First-principles data

We ran LDA on hcp Ni in P63/mmc and found that its density of states within about 0.2 eV of the Fermi level is 1.952 states/eV per atom, its spin polarisation near the Fermi level is -81.79 % and its largest spin moment on one atom is 0.575 μB. Measurements on Ni (Fm-3m) find an ordered moment of 0.62 μB (for Ni, neutron scattering).

We ran vdW-DF-C09 on rock-salt TiC in Fm-3m and found that its density of states within about 0.2 eV of the Fermi level is 0.150 states/eV per atom.

We ran LDA on θ-CuAl2 and found that its density of states within about 0.2 eV of the Fermi level is 0.348 states/eV per atom.

When CuCo (11-20) in P-6m2 (thickness t = 8.7 Å) is calculated with r²SCAN, the density of states within about 0.2 eV of the Fermi level is 0.580 states/eV per atom, the spin polarisation near the Fermi level is -37.02 % and the largest spin moment on one atom is 2.075 μB.

We ran PBEsol on ScVSi2 in Pmc21 and found that its density of states within about 0.2 eV of the Fermi level is 0.347 states/eV per atom.

When the (11-20) surface of MgY2C2 in P-6m2 (3.7 Å film) is calculated with PBEsol, the density of states within about 0.2 eV of the Fermi level is 0.546 states/eV per atom.

When Fe2SrO3 (100) in Cmmm (thickness t = 7.7 Å) is calculated with revPBE, the density of states within about 0.2 eV of the Fermi level is 0.636 states/eV per atom, the spin polarisation near the Fermi level is -79.23 % and the largest spin moment on one atom is 3.363 μB.

When an ultrathin sheet of TiOBr in Pmmn (1-layer slab) is calculated with vdW-DF-C09, the density of states within about 0.2 eV of the Fermi level is 0.518 states/eV per atom.

We ran LDA on TiSi (100) in Cmmm (thickness t = 10.8 Å) (remark: doubtful) and found that its density of states within about 0.2 eV of the Fermi level is 0.649 states/eV per atom.

We ran PBE on α-Ti (10-10) in P63/mmc (thickness t = 5.1 Å) and found that its density of states within about 0.2 eV of the Fermi level is 2.110 states/eV per atom.

When BeGeAs2 in R3m is calculated with r²SCAN, the density of states within about 0.2 eV of the Fermi level is 0.027 states/eV per atom.

When HfZrSe3Te in Pm is calculated with PBE (remark: doubtful), the density of states within about 0.2 eV of the Fermi level is 0.143 states/eV per atom.

We ran PBE on Cu (111) in Fm-3m (thickness t = 6.3 Å) (remark: doubtful) and found that its density of states within about 0.2 eV of the Fermi level is 0.362 states/eV per atom.

We ran PBE on HfTiCN (11-20) in R3m (thickness t = 4.7 Å) and found that its density of states within about 0.2 eV of the Fermi level is 0.347 states/eV per atom.

We ran PBEsol on the (001) surface of rutile MoO2 in P42/mnm (6.7 Å film) and found that its density of states within about 0.2 eV of the Fermi level is 0.233 states/eV per atom.

We ran LDA on NiCoSi4 (100) in P4/nmm (thickness t = 5.6 Å) and found that its density of states within about 0.2 eV of the Fermi level is 0.472 states/eV per atom.

We ran r²SCAN on Fe2Si (001) in I4/mmm (thickness t = 17.6 Å) and found that its density of states within about 0.2 eV of the Fermi level is 0.713 states/eV per atom, its spin polarisation near the Fermi level is -37.11 % and its largest spin moment on one atom is 2.570 μB.

When a sheet of SbTaSe4 in Cm (2 layers) is calculated with PBE+D3(BJ), the density of states within about 0.2 eV of the Fermi level is 0.302 states/eV per atom.

We ran LDA on WNbCN (11-20) in P3m1 (thickness t = 4.4 Å) and found that its density of states within about 0.2 eV of the Fermi level is 0.803 states/eV per atom.

We ran r²SCAN on Sn2TiSe6 in C2/m and found that its density of states within about 0.2 eV of the Fermi level is 0.179 states/eV per atom.

We ran AM05 on MoWGeSi3 (010) in Amm2 (thickness t = 6.8 Å) and found that its density of states within about 0.2 eV of the Fermi level is 0.697 states/eV per atom.

We ran PBE on ZrP2 (010) in Pnma (thickness t = 7.0 Å) and found that its density of states within about 0.2 eV of the Fermi level is 0.297 states/eV per atom.

We ran r²SCAN on a film with its surfaces parallel to the (100) planes of AlCo (roughly 8 angstroms thick, using the ordered phase's crystallographic axes, outermost aluminum atoms replaced by germanium) and found that its density of states within about 0.2 eV of the Fermi level is 0.570 states/eV per atom, its spin polarisation near the Fermi level is -50.67 % and its largest spin moment on one atom is 1.768 μB.

We ran PBE on a film with its surfaces parallel to the (110) planes of FeNi (~9 Å thick ({100} of the parent cubic lattice), outermost Fe replaced by Mn) and found that its density of states within about 0.2 eV of the Fermi level is 0.879 states/eV per atom, its spin polarisation near the Fermi level is -33.97 % and its largest spin moment on one atom is 3.711 μB.